Simulation summary

Calculations on GeH2Br2 (C2/c) with rev-vdW-DF2 yield a net spin moment of 0.0 Bohr magnetons per atom.
Calculations on anti-CdCl2-type Cs2O with r²SCAN+rVV10 yield a ΔH_f of -1.2 eV per atom. Experimentally, it has a formation enthalpy of -346 kJ/mol (hexagonal, 298 K).
With DFT (r2SCAN), we obtain for CsKPtP2 (Cmcm) a static relative permittivity of 12.
With DFT (r2SCAN), we obtain for Na3La2(BO3)3 (Amm2) a mass per unit volume of 4.09 g/cc, an energy above the convex hull of competing phases of -2 meV per atom and an E_coh of 6.11 eV per atom.
With hybrid DFT (HSE06), we obtain for ZrO2 (P42/nmc) a ΔH_f of -3.6 eV per atom. Measurements on ZrO2 (monoclinic, P21/c) find a formation enthalpy of -261.5 kcal/mol (298 K).
With r²SCAN+U, we obtain for CaV4O9 (P4/n) a volume per atom of 12 Å³/atom. In the lab, it shows a volume of 12.42 Å³/atom (diffraction).
With DFT (r2SCAN), we obtain for Y2AlSi2 (Immm) a mass per unit volume of 4.26 g/cc, an energy above the convex hull of competing phases of -14 meV per atom, an E_coh of 5.01 eV per atom and a density of states at the Fermi energy of 0.46 per eV per atom.
With DFT-PBE, we obtain for Mg2MnH7 (C2/c) a net spin moment of 0.0 Bohr magnetons per atom.
Calculations on CeTi2Si2C (P4/mmm) with DFT (r2SCAN) yield a mass per unit volume of 5.11 g/cc, an E_coh of 5.88 eV per atom and a density of states at the Fermi energy of 0.539 per eV per atom.
Calculations on NiZrI6 (R3) with r²SCAN+rVV10 yield an E_exf of 13.5 meV/Å^2 and an exfoliation energy excluding the vdW contribution of 2.5 meV/Å^2.
With DFT (r2SCAN), we obtain for Ag2NbSbO6 (Imma) a ΔH_f of -1.6 eV per atom.
With DFT-PBEsol, we obtain for ZrMnFe (Imma) a mass per unit volume of 8.11 g/cc and a density of states at the Fermi energy of 0.90 per eV per atom.
With hybrid DFT (HSE06), we obtain for Y4Zr3O12 (P-1) a computed VBM–CBM gap of 5.8 eV.
With r²SCAN+U, we obtain for CrRuO4 (P2/c) (substrate: sapphire(0001)) a misfit strain for the best simple match to sapphire(0001) of 10.8 %.
With DFT (r2SCAN), we obtain for ScHfFe3Ga (P-3m1) a volume per atom of 15 Å³/atom.
Calculations on CrGeO3(OH) (Pm) with DFT (r2SCAN) yield a volume per atom of 9 Å³/atom.
Calculations on CsAsF6 (F-43m) with hybrid DFT (HSE06) yield a computed minimum direct band gap of 8.48 eV.
Calculations on C2N2Cl4 (P-1) with r²SCAN+D4 yield a volume per atom of 20 Å³/atom.
With DFT-PBE, we obtain for CsInF4 (P4/mmm) a mass per unit volume of 4.29 g/cc, an energy above the convex hull of competing phases of -19 meV per atom and an E_coh of 3.92 eV per atom.
With DFT (r2SCAN), we obtain for ZrTi4N5 (C2/m) a mass per unit volume of 5.83 g/cc, an energy above the convex hull of competing phases of 36 meV per atom, an E_coh of 6.74 eV per atom and a density of states at the Fermi energy of 0.41 per eV per atom.
Calculations on MnHfN2 (P2/c) with DFT (r2SCAN) yield a mass per unit volume of 9.46 g/cc and an E_coh of 6.08 eV per atom.
With PBEsol+DMFT at 600 K with a fixed double counting, paramagnetic, we obtain for CoNi5Rh (Cm) (double counting: fixed, kelvin: 600) a gap in the paramagnetic DMFT spectral function of 0.0 eV, a mass enhancement m*/m from DFT+DMFT of 2.1, a γ_DMFT per f.u. of 95.5 mJ/(mol K²), a largest persistent on-site moment along one axis in the paramagnetic DMFT solution of 1.1 μ_B and a maximum root-mean-square z component of the instantaneous local moment in DMFT of 1.73 μ_B.
With DFT (r2SCAN), we obtain for VO(AsO4) (P1) a volume per atom of 13 Å³/atom. As measured, VO(AsO4) (P21/c) has a volume of 11.92 Å³/atom (298 K, diffraction).
Calculations on CeAuGe (P63mc) with DFT (r2SCAN) yield a mass per unit volume of 9.85 g/cc, an E_coh of 4.67 eV per atom and a density of states at the Fermi energy of 0.13 per eV per atom.
Calculations on Ra2PbTiO6 (Fm-3m) with r²SCANh yield a computed VBM–CBM gap of 2.6 eV.
Calculations on Tl2TiCl6 (Fm-3m) with DFT (r2SCAN) yield an ε_elec from r2SCAN of 4.32.
Calculations on GaSCl (Pca21) with DFT-PBE yield a volume per atom of 29 Å³/atom.
Calculations on KNiFeF6 (Pmmm) with r²SCAN+U yield a volume per atom of 14 Å³/atom.
With DFT (r2SCAN), we obtain for Hf2Co7 (Fmmm) a net spin moment of 1.1 Bohr magnetons per atom.
With DFT (r2SCAN), we obtain for Sr2H3(NH2) (Imm2) a mass per unit volume of 2.18 g/cc, an energy above the convex hull of competing phases of 106 meV per atom and an E_coh of 3.06 eV per atom.
With r²SCAN+U, we obtain for CsNiO2 (C2/c) a ΔH_f of -1.2 eV per atom.
With hybrid DFT (HSE06), we obtain for Na2PdS2 (Cmc21) a computed minimum direct band gap of 2.62 eV, a mass per unit volume of 3.58 g/cc and an energy above the convex hull of competing phases of -38 meV per atom.